Q: What does DFT-HSE06 give for ordered Zr0.5Ti0.5S2 in P-3m1 (remark: doubtful: the step to a band edge, which was taken from another method's bands, may not hold here)?
A: The calculated direct band gap is 1.073 eV.

Task: estimate the DFT-PBE result for ordered In0.4Ga0.4Al0.2N in I-4m2.
Answer: energy difference ΔE with respect to the Imm2 ordered configuration 2.455 meV atom⁻¹

Task: estimate the Stillinger-Weber (force field) result for a freestanding sheet of WSSe (+0.75% equibiaxial in-plane strain).
Answer: total energy per atom referenced to zero strain 1.585 meV atom⁻¹ and mean in-plane stress (σxx + σyy)/2 (negative in compression) 1.110 N/m

Q: What does DFT-PBE give for Ba3Ga3Si2NbO14 in P321?
A: The effective mass of electrons is 0.91 m_e.

Q: What does PBE+U give for FeReO4 in C2/m?
A: The enthalpy of formation is -1.87 eV atom⁻¹.

In experiments on unstrained WO3 (P21/c), the volume is 13.22 Å³/atom (diffraction).
Q: What does DFT-PBE give for cubic tungsten trioxide (-3% [110] uniaxial strain)?
A: The atomic volume is 13.9 Å³ per atom.

Q: What does DFT-PBE give for TaNb2C3 in Immm (under biaxial strain of -1.2% in the (100) plane)?
A: The calculated E_gap is 0.00 eV.

Task: estimate the DFT-PBEsol result for La2MnAlO6 in P4/mmm.
Answer: atomic volume 11.1 Å³ per atom

Q: What does MACE-MPA-0 (machine-learned potential) give for Pt2Pd3Ge2Sn3 in P3m1?
A: The atomic volume is 20.8 Å³ per atom.

Q: What does DFT-PBEsol give for a freestanding sheet of In3Al2GaO6 (remark: doubtful)?
A: The hole effective mass mh* harmonically averaged over directions is 0.994 m_e.

Task: estimate the DFT-HSE06 result for In2PAs in P-4m2 (+2% uniaxial strain along [001]).
Answer: calculated E_gap 0.62 eV

Q: What does DFT-PBEsol give for Cd3SeTe2 in I-4m2 (under biaxial strain of +0.8% in the (001) plane)?
A: The unit-cell edge length a is 4.543 Å, the lattice parameter c is 18.77 Å, the ρ_calc is 5.756 g/cm^3, the average nearest-neighbor distance is 2.738 Å, the shortest Se–neighbor distance in the first coordination shell is 2.675 Å and the longest Se bond length in the first coordination shell is 2.675 Å.